Simulation summary

We ran r2SCAN on Al1 In2 P3 in Cm and found that its lowest zone-center optical phonon frequency (negative if imaginary) is 40.17 1/cm. When MoPt2-type WPt2 (external pressure of 4 GPa) is calculated with EAM (force field), the lowest zone-center optical phonon frequency (negative if imaginary) is 71.52 1/cm. When Ga2 Ru1 in Fddd ((100) biaxial strain, ε = -1%) is calculated with r2SCAN, the lowest zone-center optical phonon frequency (negative if imaginary) is 74.16 1/cm, the mean phonon thermal conductivity κph at a temperature of 300 K is 8.697 W m-1 K-1 and the κl,avg (300 K, no isotope scattering) is 8.959 W m-1 K-1. In the lab, unstrained Ga2 Ru1 (Fddd) shows a thermal conductivity of 7 W/(m K) (polycrystal, 95% dense, 295 K, laser flash). When HfMoSn2S8 in C2/m is calculated with HSE06, the lowest zone-center optical phonon frequency (negative if imaginary) is -127.8 1/cm.